Simulation summary

Compound & Space group & Case & Functional & Remark & Result & experimental value \\
\hline
RhCu$_{2}$Ag$_{2}$ & C2/m & - & DFT-r2SCAN & - & volume 14 Å³ per atom & - \\
Rh & R$\bar{3}$m & - & DFT-r2SCAN & - & lattice constant a 2.691 Å; lattice constant c 19.73 Å; density 12.43 g/cm³; mean distance to the nearest neighbour 2.677 Å & Rh (fcc, Fm-3m): density = 12.4 g/cm³ (293 K) \\
PtZnGa & P$\bar{6}$2m & - & DFT-PBEsol & - & bulk modulus 134 GPa & - \\
Be$_{2}$Zn$_{5}$S$_{4}$Se$_{3}$ & R3m & - & DFT-r2SCAN & - & formation energy -0.9 eV per atom & - \\
Sr$_{2}$GeO$_{4}$ & Ama2 & -3% biaxial strain in the (010) plane, other dimensions held & TASK & - & computed band gap 5.6 eV & - \\
H$_{4}$NF-III & - & +4.5% shear strain between [110] and [001] & HSE06+BSE & - & binding energy of the lowest direct exciton 1.089 eV; energy of the lowest bright exciton 7.465 eV; refractive index at 589 nm with excitons 1.613 & unstrained H4NF (solid, P63mc): refractive index = 1.312 (long-wavelength limit, n infinity) \\
Ca$_{3}$PBr$_{3}$ & Pm$\bar{3}$m & -1.5% uniaxial strain along [001] & DFT (LDA) & doubtful & static dielectric constant 11 & - \\
Mo$_{3}$Rh$_{2}$Pt & P$\bar{6}$m2 & - & DFT-HSE06 & - & volume 15 Å³ per atom & - \\
WCo3Al2 & P4/mmm & - & PET-OMat-S (machine-learned potential) & - & bulk modulus 203 GPa & - \\
Pd & Fm-3m & +0.8% biaxial strain in the (110) plane & WC & - & density of states within about 0.2 eV of the Fermi level 2.299 states/eV per atom; mean Fermi velocity 2.870 10⁵ m/s; Drude plasma energy (mean over directions) 7.241 eV; resistivity times mean free path, ρλ (mean over directions) 4.202 10⁻¹⁶ Ω m² & unstrained Pd (Fm-3m): plasma energy = 6.5 eV (crystalline, Drude fit) \\
ZnSc$_{2}$SnN$_{4}$ & I$\bar{4}$ & on the lattice of ZnAl2SnN4 & DFT-HSE06 & - & computed band gap 3.8 eV & - \\
CaMgNb2B8 & Immm & - & DFT-PBEsol & - & formation energy -0.6 eV per atom & - \\
Sn$_{3}$SSe$_{3}$Te$_{2}$ & P3m1 & - & rVV10 & - & volume 28 Å³ per atom & - \\
c-BN & - & +1.5% shear strain between [110] and [001] & DFT (LDA) & without LO-TO splitting & highest zone-center phonon 1097 cm⁻¹ & unstrained BN (zinc blende (cubic), F-43m): highest zone-centre phonon = 1056 cm⁻¹ (Raman scattering) \\
TiNbAu & P4/nmm & at 4 GPa & DFT-PBEsol & - & lowest optical phonon at the zone centre (negative if imaginary) 84.77 cm⁻¹ & - \\
SrCuSi & P6$_{3}$/mmc & - & DFT-PBEsol & - & density 4.511 g/cm³; mean distance to the nearest neighbour 2.658 Å; lattice constant a 4.054 Å; lattice constant c 9.271 Å; mean distance from the Si site to its 3 nearest neighbours 2.341 Å & - \\
CoZnSn2O6 & R3 & - & rigid-ion Morse (force field) & - & volume 11 Å³ per atom & - \\
3R beta-CuCNS & - & +1% uniaxial strain along [11-20] & PBEsol+D3(BJ) & - & computed band gap 2.2 eV & CuCNS (β, R3m): optical gap = 3.6 eV (p-type, absorption edge at 345 nm, diffuse reflectance) \\
Cd4SSe2Te & P4/mmm & - & BEEF-vdW & - & density of states within about 0.2 eV of the Fermi level 0.211 states/eV per atom & - \\
TiPtSi & Pnma & - & PET-OMAD-S (machine-learned potential) & without LO-TO splitting & highest zone-center phonon 435 cm⁻¹ & - \\
Ba3La & Cmmm & on the lattice of Ba3Sr & DFT-r2SCAN & without LO-TO splitting & highest zone-center phonon 67 cm⁻¹ & - \\
Ba2AgSb & R3m & - & DFT (LDA) & without LO-TO splitting & highest zone-center phonon 122 cm⁻¹ & - \\
ScNb$_{2}$Al$_{4}$ & I4/mmm & - & DFT-HSE06 & - & volume 18 Å³ per atom & - \\
CaAl$_{2}$B$_{2}$O$_{7}$ & R32 & - & DFT-r2SCAN & - & electron effective mass 0.54 electron masses & - \\